DFT results

Task: estimate the DFT-r2SCAN result for ZnTiH$_6$ (zinc titanium hydride) (Fm-3m, No. 225) (remark: doubtful: the cell is unstable against strain in DFT).
Answer: K$_0$ 56 GPa

Task: estimate the AM05 result for Cu$_5$Sn intermetallic (Cmmm, No. 65) (in the unit cell of Ni$_5$Sn).
Answer: electronic DOS in a window of about ±0.2 eV centered on the Fermi energy 0.271 states/eV per atom

Task: estimate the TM result for Ga$_2$MnO$_8$Sb (Cmmm, No. 65).
Answer: computed band gap 0.00 eV

Q: What does DFT-PBEsol give for TiNiGe (titanium nickel germanide) (P-62m, No. 189)?
A: The electronic DOS in a window of about ±0.2 eV centered on the Fermi energy is 0.669 states/eV per atom.

Task: estimate the SCAN result for CaAgSb (calcium silver antimonide) (P-6m2, No. 187) (remark: doubtful: it includes the strain energy of another functional's geometry).
Answer: formation energy per atom -0.74 eV per atom

Task: estimate the DFT-HSE06 result for orthorhombic dibismuth triselenide (Pnma, No. 62) (uniaxial strain ε = +1.5% along [010]).
Answer: computed band gap 1.47 eV
Measurements on unstrained Bi2Se3 (trigonal layered, R-3m) find a band gap of 0.2 eV (optical measurement).

Task: estimate the DFT-HSE06 result for scheelite lutetium orthoniobate (I4$_1$/a, No. 88) (+2.4% equibiaxial strain in (001)) (remark: doubtful: two programs disagree under PBEsol).
Answer: strain energy 14.08 meV atom⁻¹

Task: estimate the DFT-HSE06 result for MgMoN$_2$ (magnesium molybdenum nitride) (R-3m, No. 166).
Answer: average volume per atom 9.7 A^3/atom
Measurements on MgMoN2 (P63/mmc) find a volume of 9.68 Å³/atom (298 K, diffraction).

Task: estimate the B3PW91 result for In$_2$GaAlN$_4$ (indium gallium aluminum nitride) (Amm2, No. 38) (uniaxial strain ε = -0.5% along [100]).
Answer: lowest photon energy hν with α ≥ 10 μm⁻¹ 3.275 eV, reflectivity R(λ = 589 nm) 17.96 %, refractive index at 589 nm 2.471, k at 589 nm 0.003, refractive index at 193 nm 2.613 and k at 193 nm 0.734

Task: estimate the r2SCAN-L result for ZrPt8 (I4/mmm).
Answer: formation energy per atom -0.51 eV per atom

Q: What does DFT-r2SCAN give for In$_5$N$_4$P (R3m, No. 160)?
A: The a-axis length is 3.639 Å, the lattice parameter c is 45.48 Å, the crystal density is 6.315 g/cm³ and the mean nearest-neighbour distance is 2.199 Å.

Task: estimate the r2SCAN+rVV10 result for CrSe$_4$Te$_2$W$_2$ (P3m1, No. 156) (+1.5% equibiaxial strain in (0001)).
Answer: strain energy 6.115 meV atom⁻¹ and average of the two in-plane principal stresses (tension taken as positive) 2.892 GPa

Task: estimate the r2SCAN+D3(BJ)-ATM result for C$_{13}$H$_{10}$N$_4$Se$_5$ (C2, No. 5).
Answer: formation energy per atom 0.13 eV per atom

Task: estimate the rVV10 result for FISn (Pnma, No. 62).
Answer: isotropic aggregate V$_S$ 1.275 km s⁻¹ and elastic Debye temperature θ$_D$ 142.4 K

Q: What does BEEF-vdW give for TiMnTe$_4$ (titanium manganese telluride) (P-3m1, No. 164)?
A: The average volume per atom is 28.2 A^3/atom.

Q: What does optB88-vdW give for Sb$_4$Se$_7$Si (P-3m1, No. 164)?
A: The average volume per atom is 27.4 A^3/atom.

Task: estimate the DFT (LDA) result for BrNiTe (R3m, No. 160).
Answer: electronic DOS in a window of about ±0.2 eV centered on the Fermi energy 0.852 states/eV per atom and mean magnitude of the group velocity on the Fermi surface 3.119 10⁵ m/s

Task: estimate the rVV10 result for dry ice (carbon dioxide) (pressurized to 6 GPa) (remark: doubtful).
Answer: directionally averaged hole effective mass (harmonic mean) 2.982 m_0

Task: estimate the DFT-HSE06 result for AgBiTe$_2$ (silver bismuth ditelluride) (R-3m, No. 166) (relaxed from P-3m1) (remark: doubtful: it includes the strain energy of another functional's geometry).
Answer: total energy with respect to the R3m structure -125.9 meV atom⁻¹

Task: estimate the DFT-PBEsol result for BaO$_8$SrTe$_2$ (P-3m1, No. 164).
Answer: single-crystal elastic constant C33 67.71 GPa, single-crystal elastic constant C44 9.48 GPa, Poisson's ratio ν$_H$ in the Hill approximation 0.395, aggregate compressional wave velocity V$_P$ 3.786 km s⁻¹, isotropic aggregate V$_S$ 1.576 km s⁻¹ and elastic Debye temperature θ$_D$ 194.4 K

Task: estimate the DFT-r2SCAN result for MoRu5 (Cmmm) (+2% biaxial strain in the (001) plane).
Answer: average volume per atom 14.2 A^3/atom

Task: estimate the DFT-PBEsol result for Pt (platinum).
Answer: electronic DOS in a window of about ±0.2 eV centered on the Fermi energy 1.768 states/eV per atom, mean magnitude of the group velocity on the Fermi surface 4.373 10⁵ m/s, polycrystalline shear modulus in the Voigt-Reuss-Hill approximation 64.84 GPa, aggregate Young's modulus Y (VRH) 181.0 GPa, single-crystal elastic constant C11 358.3 GPa and single-crystal elastic constant C12 253.6 GPa
Measurements on it find a shear modulus of 61 GPa (polycrystal, 291 K, pure, cast), a Young's modulus of 173 GPa (fcc, 293 K), a C11 of 348.7 GPa (single crystal, 300 K, inelastic X-ray scattering) and a C12 of 245.8 GPa (single crystal, 300 K, inelastic X-ray scattering).

Task: estimate the DFT-r2SCAN result for Ge$_5$SiV$_2$W (P1, No. 1) (uniaxial strain ε = -2.4% along [010]).
Answer: electronic DOS in a window of about ±0.2 eV centered on the Fermi energy 0.461 states/eV per atom, strain energy 7.797 meV atom⁻¹ and σ$_{uniaxial}$ (tensile > 0) -7.327 GPa

Task: estimate the PBEsol+SOC result for Fe$_2$AlB$_2$ (iron aluminum boride) (Cmmm, No. 65) (↑↑ spin arrangement).
Answer: electronic DOS in a window of about ±0.4 eV centered on the Fermi energy 0.495 states/eV per atom, maximum spin magnetic moment on a single atom 1.205 Bohr magnetons and maximum absolute local orbital moment 0.006 Bohr magnetons
In experiments on Fe2AlB2 (orthorhombic Fe2AlB2 type, Cmmm), the ordered moment is 1 μB (powder, for Fe, magnetometry).

Q: What does rMS-RPBEl give for Fe14CoNi (I4/mmm)?
A: The electronic DOS in a window of about ±0.4 eV centered on the Fermi energy is 0.728 states/eV per atom, the electron spin polarization in an energy window around E$_F$ is 5.18 % and the maximum spin magnetic moment on a single atom is 2.567 Bohr magnetons.

Task: estimate the DFT-HSE06 result for Ni3In (P63/mmc).
Answer: net magnetic moment μ 0.43 μB per atom

Task: estimate the MACE-MPA-0 (machine-learned potential) result for CrCo$_3$ intermetallic (Pm-3m, No. 221).
Answer: polycrystalline shear modulus in the Voigt-Reuss-Hill approximation 122.6 GPa, aggregate Young's modulus Y (VRH) 304.9 GPa, single-crystal elastic constant C11 310.7 GPa, single-crystal elastic constant C12 141.6 GPa, single-crystal elastic constant C44 157.3 GPa and Poisson's ratio ν$_H$ in the Hill approximation 0.243

Task: estimate the DFT-r2SCAN result for NbPtGe (Pnma).
Answer: crystal density 12.45 g/cm³, mean nearest-neighbour distance 2.526 Å, a-axis length 6.521 Å, lattice constant b 3.905 Å, lattice parameter c 7.553 Å and mean bond length between the Nb site and its 13 nearest neighbours 2.954 Å
Experimentally, it has a = 6.447, b = 3.927, c = 7.502 Å (powder XRD, on the paper's own axes).

Task: estimate the DFT-r2SCAN result for Co$_2$PtPd$_8$ intermetallic (C2/m, No. 12).
Answer: average volume per atom 14.5 A^3/atom

Task: estimate the DFT-PBEsol result for MnSb$_4$Se$_7$ (C2/m, No. 12) (++− spin pattern).
Answer: computed band gap 0.00 eV

Q: What does SCAN give for Na2BeGeP2 (P3m1)?
A: The effective mass of electrons is 0.40 m_0.

Task: estimate the MACE-MPA-0 (machine-learned potential) result for ZrSn4S7Se3 (P3m1) (remark: doubtful: it includes the strain energy of another functional's geometry).
Answer: formation energy per atom -0.58 eV per atom